First-principles data

Calculations on monoclinic V₂CP₂ (C2/m) with LDA (VWN) yield an electronic density of states near the Fermi level (within about 0.4 eV) of 0.466 states/eV per atom.
With r²SCAN, we obtain for cubic Mg₄Sc₃Ag (Im3̄m) an electronic density of states near the Fermi level (within about 0.4 eV) of 0.811 states/eV per atom.
Calculations on TaNi2Al (Immm) with r²SCAN yield an electronic density of states near the Fermi level (within about 0.4 eV) of 0.582 states/eV per atom and a highest zone-center phonon frequency of the computed cell of 319.1 cm^-1.
Calculations on CuO (P42/mmc) with r²SCAN yield an electronic density of states near the Fermi level (within about 0.4 eV) of 0.569 states/eV per atom.
With GGA-PBEsol, we obtain for EuNi2Si2 (I4/mmm) an electronic density of states near the Fermi level (within about 0.4 eV) of 1.699 states/eV per atom and a largest on-site spin moment of 6.594 μB.
Calculations on tetragonal Sc₄Ti₂MgZnN₂ (I4/mmm) with HSE yield an electronic density of states near the Fermi level (within about 0.4 eV) of 0.396 states/eV per atom, a G_H of 95.97 GPa, an isotropic Young's modulus in the Voigt–Reuss–Hill (VRH) scheme of 228.1 GPa, a highest zone-center phonon frequency of the computed cell of 550.0 cm^-1, a Poisson's ratio (Voigt–Reuss–Hill average) of 0.188 and a longitudinal wave speed c_L in a polycrystal of 7.887 km/s.
With GGA-PBEsol, we obtain for rutile WO2 (P42/mnm) an electronic density of states near the Fermi level (within about 0.4 eV) of 0.268 states/eV per atom.
With GGA-PBEsol, we obtain for cubic TaNb₂ (Fd3̄m) an electronic density of states near the Fermi level (within about 0.4 eV) of 0.907 states/eV per atom, a G_H of 63.10 GPa, an isotropic Young's modulus in the Voigt–Reuss–Hill (VRH) scheme of 170.8 GPa, a C11 of 286.1 GPa, a C12 of 147.8 GPa and a C44 of 59.35 GPa.
Calculations on CoPt3 (Pm-3m) with HSE yield an electronic density of states near the Fermi level (within about 0.4 eV) of 0.534 states/eV per atom, a spin polarisation in the vicinity of the Fermi level of -0.17 % and a largest on-site spin moment of 2.505 μB. As measured, it has an ordered moment of 1.64 μB (for Co, polarized neutron diffraction).
With vdW-DF2, we obtain for NbAu4 (I4/m) an electronic density of states near the Fermi level (within about 0.4 eV) of 0.899 states/eV per atom.
With r2SCAN+SOC, we obtain for monoclinic In₂AlGaN₃Sb (Pm) an electronic density of states near the Fermi level (within about 0.4 eV) of 0.119 states/eV per atom.
With r²SCAN, we obtain for Ba4PdP (P2/m) an electronic density of states near the Fermi level (within about 0.4 eV) of 0.681 states/eV per atom.
Calculations on monoclinic Ti₂RuSi₂ (C2/m) with LAK (remark: doubtful: the average over energy may be far from the value at the Fermi level itself, and can even change the other way) yield an electronic density of states near the Fermi level (within about 0.4 eV) of 0.639 states/eV per atom.
Calculations on triclinic TaV₂Ru₃Co₃Pt₃ (P1̄) with optPBE-vdW yield an electronic density of states near the Fermi level (within about 0.4 eV) of 0.890 states/eV per atom.
Calculations on trigonal TiAg (P3̄m1) (2 + 2 superlattice) with DFT-LDA yield an electronic density of states near the Fermi level (within about 0.4 eV) of 0.908 states/eV per atom.
Calculations on monoclinic Ta₅W (P2/m) with BEEF-vdW yield an electronic density of states near the Fermi level (within about 0.4 eV) of 1.176 states/eV per atom.
Calculations on orthorhombic La₂AlZn (Cmmm) with r²SCAN yield an electronic density of states near the Fermi level (within about 0.4 eV) of 0.767 states/eV per atom and a highest zone-center phonon frequency of the computed cell of 223.8 cm^-1.
With HSE12s, we obtain for tetragonal BaTeSe₂ (P4mm) an electronic density of states near the Fermi level (within about 0.4 eV) of 0.128 states/eV per atom.
Calculations on tetragonal La₂ScInN (P4/mmm) with TM yield an electronic density of states near the Fermi level (within about 0.4 eV) of 0.762 states/eV per atom.
Calculations on monoclinic LuScIn₄S₈ (C2/m) (-1% biaxial strain in the (010) plane) with r²SCAN yield an electronic density of states near the Fermi level (within about 0.4 eV) of 0.383 states/eV per atom, an E_strain of 1.104 meV atom⁻¹ and a mean in-plane normal stress in the tension-positive convention of -0.752 GPa.
Calculations on ZrScAg2Ga2 (C2/m) with DFT-LDA yield an electronic density of states near the Fermi level (within about 0.4 eV) of 0.697 states/eV per atom.
Calculations on triclinic TaNbAgCl₁₂ (P1) with DFT-LDA (remark: doubtful: the average over energy may be far from the value at the Fermi level itself, and can even change the other way) yield an electronic density of states near the Fermi level (within about 0.4 eV) of 0.216 states/eV per atom.
Calculations on monoclinic CrIr₃ (P2/m) with GGA-PBEsol (remark: not the ground state; doubtful: it relaxed to a cell whose proportions differ from the given one's by over 8%) yield an electronic density of states near the Fermi level (within about 0.4 eV) of 1.018 states/eV per atom and a largest on-site spin moment of 0.626 μB.
With DFT-LDA, we obtain for tetragonal Pd₂B (I4/mcm) an electronic density of states near the Fermi level (within about 0.4 eV) of 0.381 states/eV per atom.